Calculated properties

Ba2CuSi2O7 (space group P-421m)
functional: DFT (r2SCAN)
average volume per atom: 15.3 A^3/atom
lab value: volume 15.19 Å³/atom (diffraction)

intermetallic Ag2Zn5Al (space group Pbam, No. 55)
functional: vdW-DF2
computed energy band gap: 0.00 eV

spinel cadmium aluminate, 4 GPa
functional: DFT (r2SCAN)
incompressibility: 214 GPa

SnMoS4 (tin molybdenum sulfide) (space group Pmma, No. 51)
functional: WC
remark: doubtful: the cell's symmetry or starting geometry may have kept it from a lower structure
DOS within ~0.4 eV of EF: 0.364 states/eV per atom

RuNi2Pt2Pd (space group I-4m2)
functional: DFT-PBEsol
lattice parameter a: 3.720 Å
c: 22.88 Å
density: 15.00 g/cm³
mean nearest-neighbour (NN) spacing: 2.626 Å

MgSc2TiO (space group P4/mmm)
functional: TPSS
computed energy band gap: 0.00 eV

intermetallic Mg2Sc2Co (space group I4/mmm, No. 139)
functional: DFT-PBEsol
Poisson's ratio (Voigt–Reuss–Hill average): 0.318
speed of sound (longitudinal, polycrystalline): 5.101 km/s
polycrystalline shear wave velocity: 2.635 km/s
θD from the mean sound velocity: 326.5 K

intermetallic LaFe3Sn6 (space group Pmmn, No. 59)
functional: DFT-PBE
net spin moment: 0.22 μ_B/atom

SnAs (space group C2/m)
functional: SCAN+rVV10
remark: doubtful: the gap is so narrow that the bands may be crossed or inverted
computed minimum direct band gap: 0.147 eV

Al2TaC2 (space group C2/m), C2/m order
functional: PET-OMAD-S (machine-learned potential)
polycrystalline shear wave velocity: 3.188 km/s
θD from the mean sound velocity: 467.2 K

PF3 (space group Ama2), at 8 GPa
functional: M06-HF
computed minimum direct band gap: 14.02 eV

In2GaBNP3 (space group P1)
functional: evGW@r2SCAN
computed minimum direct band gap: 0.698 eV